Calculated properties

## chalcopyrite CuGaSe2 in I-42d, +2.25% biaxial strain in the (110) plane
DFT (PBEsol) results
V/N: 22.1 Å^3/atom
observed: unstrained CuGaSe2 (I-42d): volume 21.76 Å³/atom (293 K, diffraction)

## trigonal LaAu₂ZnAl₂ in P3̄m1, #164
TM results
V/N: 19.7 Å^3/atom

## rhombohedral ZnCN₂ in R3̄m, #166, (112̄0) in-plane biaxial strain of -1.6%
DFT (PBEsol) results
V/N: 10.3 Å^3/atom
observed: unstrained ZnCN2 (I-42d): volume 13.16 Å³/atom (293 K, diffraction)

## orthorhombic Cd₂ZnSeTe₂ in C222, #21
PET-OMAD-S (machine-learned potential) results
V/N: 26.7 Å^3/atom

## VW2N3 in Cm
PET-MAD-S 1.6 (machine-learned potential) results
V/N: 9.7 Å^3/atom

## Na6TePo2 in Immm
optB88-vdW results
V/N: 34.2 Å^3/atom

## orthorhombic InAsO₄ in Cmmm, #65
DFT (PBEsol) results
V/N: 11.1 Å^3/atom

## rhombohedral Li₄BaSb₂ in R3̄m, #166
DFT (r2SCAN) results
V/N: 24.9 Å^3/atom

## Cs2AgBiCl6 double perovskite in Fm-3m, -0.8% biaxial strain in the (001) plane
MACE-MPA-0 (machine-learned potential) results
V/N: 33.1 Å^3/atom
observed: unstrained Cs2AgBiCl6 (Fm-3m): volume 31.43 Å³/atom (293 K, diffraction)

## tetragonal Ba₂AgCu in P4/mmm, #123
PET-MAD-S 1.6 (machine-learned potential) results
V/N: 31.6 Å^3/atom

## tetragonal CuAg₃Zn₄ in P4/mmm, #123
DFT (PBEsol) results
V/N: 14.4 Å^3/atom

## Ti3O in R-3c
mBEEF results
V/N: 13.5 Å^3/atom
observed: Ti3O (P-31c): volume 13.72 Å³/atom (diffraction)

## monoclinic Ca₂MgY₃Te₃Se₃ in Cm, #8
DFT (PBEsol) results
V/N: 25.8 Å^3/atom

## In2GaAl3As6 in P3m1
SOGGA results
V/N: 24.3 Å^3/atom

## triclinic Zn₂Cd₂SeS₃ in P1, #1
hybrid DFT (HSE06) results
V/N: 22.6 Å^3/atom

## tetragonal La₃FeSb in P4mm, #99
DFT (r2SCAN) results
V/N: 28.8 Å^3/atom

## rhombohedral KAsTe₂ in R3m, #160
DFT (r2SCAN) results
V/N: 32.5 Å^3/atom

## tetragonal GaN in P4₂/mnm, #136
GFN1-xTB (tight binding) results
V/N: 13.6 Å^3/atom
observed: GaN (P63mc): volume 11.52 Å³/atom (diffraction)

## rhombohedral KNaBa₂Br₆ in R3, #146, (0001) in-plane biaxial strain of +0.75%
PET-OMat-S (machine-learned potential) results
V/N: 41.5 Å^3/atom

## monoclinic BePb₂SnTe₄ in P2/m, #10
PET-MAD-S 1.6 (machine-learned potential) results
V/N: 30.3 Å^3/atom

## trigonal WSTe in P3̄m1, #164, (0001) in-plane biaxial strain of +2.4%
rev-vdW-DF2 results
V/N: 22.4 Å^3/atom

## orthorhombic HfPdGeSi in Pmn2₁, #31
HISS results
V/N: 17.2 Å^3/atom

## BaSr2CaS4 in P2/m
AM05 results
V/N: 27.3 Å^3/atom

## orthorhombic Pt₄AgTiCu₄ in Pmmm, #47, (100) in-plane biaxial strain of -4.5%
DFT (PBEsol) results
V/N: 13.4 Å^3/atom

## SnSi3 in R-3m, +1.5% biaxial strain in the (0001) plane
HSE12s results
V/N: 24.0 Å^3/atom

## cubic ScPdNi₄ in F4̄3m, #216, ε_[110] = -1.5%, uniaxial
DFT (r2SCAN) results
V/N: 12.5 Å^3/atom

## cubic TaIrSi in F4̄3m, #216
DFT (LDA) results
V/N: 16.9 Å^3/atom
observed: TaIrSi (Pnma): volume 14.64 Å³/atom (diffraction)

## rhombohedral NbW₃Ni₂Al₆ in R3m, #160
DFT (r2SCAN) results
V/N: 13.9 Å^3/atom

## Li2YSbTe4 in P2/m
PET-OMAD-S (machine-learned potential) results
V/N: 27.5 Å^3/atom

## tetragonal Ti₂NiSi in P4/mmm, #123
DFT (r2SCAN) results
V/N: 13.6 Å^3/atom

## tetragonal CdGeSe₂ in P4/mmm, #123
MS2 results
V/N: 22.1 Å^3/atom

## monoclinic SbTe₂ in C2/m, #12
HSE06+D3(BJ) results
V/N: 30.5 Å^3/atom